Simulation summary

formula, space group, system, functional, remark, result, experiment
delta3-MoN, -, -, r2SCAN+D3, -, calculated bandgap 0.00 eV, "band gap = 0 eV (a metal, no gap)"
potassium niobium oxide K4Nb6O17, Pna21, r2SCAN-optimized structure, r2SCANh, -, calculated lowest direct bandgap 4.13 eV, band gap = 3.3 eV
Ag8SiS6, Pna21, -, PBEsol, it relaxed far from the starting structure, unit cell dimension a 14.821 angstrom; b lattice parameter 7.332 angstrom; lattice parameter c 10.414 angstrom, "a = 15.024, b = 7.428, c = 10.533 Å (diffraction, on the paper's own axes)"
AuGa2, Fm-3m, -, SCAN, -, compression modulus 99 GPa, -
FeB-type YPt, -, -, PBEsol, -, volume 21.4 Å^3/atom, -
cubic perovskite SrGeO3, -, -, r2SCAN+rVV10, -, compression modulus 199 GPa, "bulk modulus = 203 GPa (powder, synchrotron X-ray diffraction at 22-55 GPa)"
huntite-type GdFe3(BO3)4, -, -, LDA, -, calculated bandgap 0.63 eV, -
filled skutterudite CaFe4Sb12, -, -, PBE+D3, -, formation energy from the elements -0.21 eV per atom, -
rhodium arsenide RhAs3, Im-3, -, r2SCAN, -, aggregate shear modulus 83.5 GPa; isotropic modulus of elasticity E 206 GPa; isotropic Poisson's ratio 0.232; C11 248 GPa; C12 67.8 GPa; C13 67.8 GPa, -
intermetallic Sc5Sn3, P63/mcm, -, AM05, -, net magnetic moment μ 0.00 μ_B/atom, -
Nb5Si3, I4/mcm, -, PBE, -, formation energy from the elements -0.69 eV per atom, formation enthalpy = -108 kcal/mol (298 K)
malayaite (CaSnSiO5), -, -, PBE0, -, formation energy from the elements -2.60 eV per atom, -
alpha-ZrSi, Pnma, -, PBE+D3, -, unit cell dimension a 6.931 angstrom; b lattice parameter 3.760 angstrom; lattice parameter c 5.269 angstrom, "a = 6.993, b = 3.784, c = 5.3 Å (powder, Debye-Scherrer XRD, on the paper's own axes)"
terbium iron garnet (Tb3Fe5O12), -, -, vdW-DF2, -, unit cell dimension a 12.660 angstrom, "a = 12.436 Å (garnet, 298 K)"
tetragonal SrMoO4, -, -, r2SCAN, -, formation energy from the elements -2.78 eV per atom, formation enthalpy = -1561.1 kJ/mol (298 K)
orthorhombic LaGaO3, -, r2SCAN-optimized structure, DD-r2SCANH with spin-orbit coupling, -, calculated bandgap 6.36 eV, band gap = 4.4 eV (orthorhombic perovskite)
olivine LiMgPO4, -, -, PBE+D3, -, unit cell dimension a 10.127 angstrom; b lattice parameter 5.895 angstrom; lattice parameter c 4.685 angstrom, "a = 10.147, b = 5.909, c = 4.692 Å (diffraction, on the paper's own axes)"
TmFeO3, Pnma, -, PBEsol, in its own antiferromagnetic order; 4f moments left out, net magnetic moment μ 0.00 μ_B/atom, -
tetragonal CsPb2Br5, -, geometry: r2SCAN-rVV10, DD-r2SCANH with spin-orbit coupling, -, calculated bandgap 4.06 eV, "optical gap = 3.54 eV (tetragonal layered, powder, solid-state electronic absorption)"
alpha-Fe2O3, -, -, HSE06+D3, -, compression modulus 227 GPa, "bulk modulus = 199 GPa (hematite, diamond-anvil powder XRD)"
antifluorite Rb2O, -, -, AM05, -, volume 25.9 Å^3/atom, volume = 25.52 Å³/atom (diffraction)
intermetallic HfAu, P4/nmm, -, MS2, -, unit cell dimension a 3.452 angstrom; lattice parameter c 6.282 angstrom, a = 3.46 Å (TiCu type (B11))
lorandite (TlAsS2), -, -, LDA, -, formation energy from the elements -0.25 eV per atom, -
indium telluride InTe, Fm-3m, -, LAK, "the same as without the splitting, since it is a metal in LAK", highest phonon frequency as q → 0 including the nonanalytic term 57.5 cm⁻¹, -